Calculated properties

With PET-MAD-S 1.6 (machine-learned potential), we obtain for a neutral Hg-on-Cd antisite (site 4 of 5) in Cd₅HgS₆ (P3m1) (36-atom cell, from the pure elements) a formation energy of 1.23 eV.
With DFT (LDA), we obtain for Ag substituting for Cd in CdZnSSe (Pmm2) (1 in 8) (remark: doubtful) a net spin moment of the cell of 0.474 μB and a largest spin moment on one atom of 0.071 μB.
Calculations on Zn substituting for Li in LiZrSiP (P4/nmm) (1 in 8) with rev-vdW-DF2 (remark: doubtful: it includes the strain energy of another functional's geometry) yield a substitution energy of 0.93 eV.
Calculations on CdMgTe₂ (I-42d) with DFT-PBE yield a formation energy of -0.67 eV per atom.
In experiments on GaTe0.5Se0.5 (alloy, monoclinic, C2/m), the band gap is 1.8 eV (nanostructure, photoluminescence). Calculations on Ga₂TeSe (P3m1) with HSE06+D3(BJ)-ATM yield a calculated widest gap near the Fermi level of 0.863 eV and a calculated gap between filled and empty levels of 0.863 eV.
Calculations on La₃YN₄ (Pm-3m) with MACE-MPA-0 (machine-learned potential) yield a volume of 17.8 Å³ per atom.
With DFT-r2SCAN, we obtain for the (110) surface of B2 ScRh (Pm-3m) (6.8 Å film) a surface energy of 1.79 J/m².
With DFT-PBEsol, we obtain for Fe substituting for Ni (7-fold site) in CaNi4PbSi2 (P-6m2) (1 in 16) a lattice constant a of 3.904 Å, a lattice constant c of 9.410 Å, a mean distance from the doped site to its 7 nearest neighbours of 2.401 Å and a change in volume per atom of 0.003 %.
With DFT (LDA), we obtain for a (111) film of Au (about 12 Å thick, with Fe for the outermost Au) a work function of 4.85 eV.
As measured, the (001) surface of Cu (Fm-3m) has a work function of 4.6 eV (single crystal, (001) face). With DFT-PBEsol, we obtain for the (001) surface of Cu (Fm-3m) (10.7 Å film) a work function of 4.60 eV.
Calculations on neutral interstitial H in IrCuAl₄ (R-3m) (24-atom cell) with DFT-r2SCAN yield a density of states within about 0.4 eV of the Fermi level of 0.343 states/eV per atom.
With HSE06@PBE, we obtain for HfZrS2Se2 (Cm) a calculated band gap of 1.28 eV.
With DFT-PBEsol, we obtain for Sn substituting for Sb in In₂AlAs₂Sb (P3m1) (under -1.6% of biaxial strain in the (0001) plane (on the ordered crystal's own axes), 1 in 4) (remark: doubtful) a substitution energy of 0.35 eV.
With DFT-r2SCAN, we obtain for Cd substituting for Bi (site 1 of 2) in ScBi₂AlO₆ (R3) (25% Cd) a calculated widest gap near the Fermi level of 2.783 eV and a calculated gap between filled and empty levels of 0.348 eV.
Calculations on FeTeS (Pmn2₁) with PET-OMat-S (machine-learned potential) yield a formation energy of -0.27 eV per atom.
Calculations on In₂SeS (R3m) with SevenNet-l3i5+D3(BJ) (machine-learned potential) yield a lowest optical phonon at the zone centre (negative if imaginary) of 32.04 cm⁻¹.
Calculations on the L10 NiFe(101) surface (P4/mmm) (8.1 Å film) with DFT-PBE yield a work function of 4.76 eV.
With PBE+D3(BJ), we obtain for Hf₂Ti₂N₄Br₃Cl (Pm) a formation energy of -1.66 eV per atom.
Calculations on a neutral Mg vacancy in MgZnO₂ (I4₁/amd) (32-atom cell) with DFT-PBEsol (remark: doubtful: the moment doesn't fit the electron count, so bands are partly filled on this k-mesh) yield a net spin moment of the cell of 0.999 μB and a largest spin moment on one atom of 0.117 μB.
Calculations on the Cd₂ZnSeTe₂(010) surface (Imm2) (8.7 Å film) with PBE0@PBE yield an electron affinity of 3.30 eV.
With RPBE, we obtain for the Ag₃Pd(111) surface (Pm-3m) (11.8 Å film) a work function of 4.27 eV.
Calculations on a neutral N self-interstitial in β-Si₃N₄ (28-atom cell) with HSE06@PBE yield a calculated gap between filled and empty levels of 2.226 eV, a net spin moment of the cell of 1 μB and a largest spin moment on one atom of 0.162 μB.
With DFT-PBEsol, we obtain for the PdNiGe₂(100) surface (Pmn2₁) (5.3 Å film) a density of states within about 0.4 eV of the Fermi level of 0.476 states/eV per atom.
With RPBE, we obtain for the Mg₅ZnO₆(100) surface (C2/m) (19.0 Å film) an ionization energy of 4.64 eV.